Task: estimate the DFT-r2SCAN result for Zr13Lu3C14 (Pm-3m, No. 221).
Answer: volume per atom 14.2 Å3/atom

Task: estimate the DFT-r2SCAN result for Zn3K4H2F8 (I4/mmm, No. 139).
Answer: volume per atom 14.2 Å3/atom

Q: What does DFT-r2SCAN give for Fe6MoSb4 (I4mm, No. 107)?
A: The volume per atom is 18.3 Å3/atom.

Q: What does DFT-HSE06 give for Mg3HfSn4I18 (P3)?
A: The volume per atom is 43.5 Å3/atom.

Task: estimate the DFT-r2SCAN result for Hf3Sc6Ag2Sr6Ba6Li4O24Te6 (F222, No. 22).
Answer: volume per atom 17.5 Å3/atom

Task: estimate the DFT-HSE06 result for AlIn14Sb3As12 (P1, No. 1).
Answer: volume per atom 29.3 Å3/atom

Q: What does DFT-r2SCAN give for SmTiGe (P4/nmm)?
A: The volume per atom is 22.0 Å3/atom.
As measured, it has a volume of 21.45 Å³/atom (diffraction).

Q: What does DFT-r2SCAN give for HfCaN2 (I41/amd, No. 141)?
A: The volume per atom is 12.9 Å3/atom.